Simulation summary

1. YScCu2Ga2 (P-3m1): PBEsol average DOS within approximately ±0.2 eV of the Fermi level 0.492 states/eV per atom, Hill-averaged shear modulus GH 61.29 GPa, VRH Young's modulus 152.1 GPa, single-crystal elastic constant C11 212.2 GPa, single-crystal elastic constant C12 67.84 GPa, single-crystal elastic constant C13 48.74 GPa
2. Mg2YPd4Al (R-3m), yttrium-site lanthanum (LaY), 1 in 4: r2SCAN lattice parameter a 4.536 Å, c lattice constant 23.22 Å, average distance from the dopant site to its 14 nearest neighbors 3.165 Å, lattice volume change on a per-atom basis 1.929 %
3. Sr3YZn4 (P4/mmm), neutral zinc vacancy (VZn) (5-fold site), 32-atom cell, from the pure elements: PBEsol defect formation enthalpy ΔHf 1.1 eV
4. BaCu3InS4 (Ama2), indium-site cadmium (CdIn), 1 in 4: HSE06 calculated largest gap near EF 1.867 eV, calculated E_gap (HOMO-LUMO) 0.000 eV [experimental value: undoped BaCu3InS4 (Ama2): band gap 2.02 eV (UV-vis diffuse reflectance)]
5. Li2ZnSiSe2Te2 (C2): PBEsol incompressibility 36 GPa
6. BaAl2Sn2 (P4/nmm), neutral antisite tin on the aluminum sublattice (SnAl) (4-fold site), 30-atom cell, from the pure elements: HSE06 (remark: doubtful: it includes the strain energy of another functional's geometry) defect formation enthalpy ΔHf 0.1 eV
7. Ba4SbI5 (C2/m), (100) surface, 10.1 Å film: HSE06 calculated VBM–CBM gap 2.2 eV
8. SrCa8Mg4 (C2/m), Hf substituting for Ca (14-fold site), 1 in 16: r2SCAN+SOC (remark: doubtful: it includes the strain energy of another functional's geometry) energy of substitution 2.2 eV